formula, symmetry, case, theory, remark, formation enthalpy [eV/atom], observed
Zn2Hg2SnS5, "Imm2, #44", -, MACE-MPA-0 (machine-learned potential), -, -0.40, -
Cu4Li4PAs3, "Amm2, #38", -, DFT (PBE), doubtful: it includes the strain energy of another functional's geometry, -0.38, -
Ba2LaAu3O7, Pmmm, -, LAK, doubtful: it includes the strain energy of another functional's geometry, -1.74, -
HfSrO3, "Imma, #74", -, DFT (PBE), -, -3.33, "HfSrO3 (Pnma): formation enthalpy = -1784 kJ/mol (298 K, Kubaschewski's thermochemical tables)"
Ni3Co3FeHf, "P4mm, #99", -, DFT (PBE), -, -0.18, -
Al8CuNi6Pt, "Pmmm, #47", -, DFT (PBE), doubtful: it includes the strain energy of another functional's geometry, -0.61, -
NbTaSe5, "I4mm, #107", -, PET-OMat-S (machine-learned potential), -, -0.25, -
6H-SiC, P63mc, started as P63mc (form 1), WC, -, -0.26, "formation enthalpy = -65.2 kJ/mol (6H, 298 K)"
Li2KBN2, "I4/mmm, #139", -, DFT (LDA), -, -0.95, -
TaHfC2, "R-3m, #166", -, PET-OMAD-S (machine-learned potential), -, -0.91, -
Pd2Ni2GeSi3, Pm, -, DFT (PBEsol), -, -0.52, -
Sn2W2S7Se, "Pm, #6", -, SevenNet-0 (machine-learned potential), doubtful: it includes the strain energy of another functional's geometry, -0.41, -
VMoSe4, "P-6m2, #187", -, DFT (PBE), doubtful: it includes the strain energy of another functional's geometry, -0.68, -
SnNiCu2, "Fm-3m, #225", -, MACE-MPA-0 (machine-learned potential), -, 0.04, "SnNiCu2 (alloy, Fm-3m): formation enthalpy = -56.39 kJ/mol (298 K, tin solution drop calorimetry)"
olivine MnLiPO4, -, -, PBE+U, -, -2.64, -
NbMo3S8, "Pmm2, #25", -, LAK, doubtful: it includes the strain energy of another functional's geometry, -0.98, -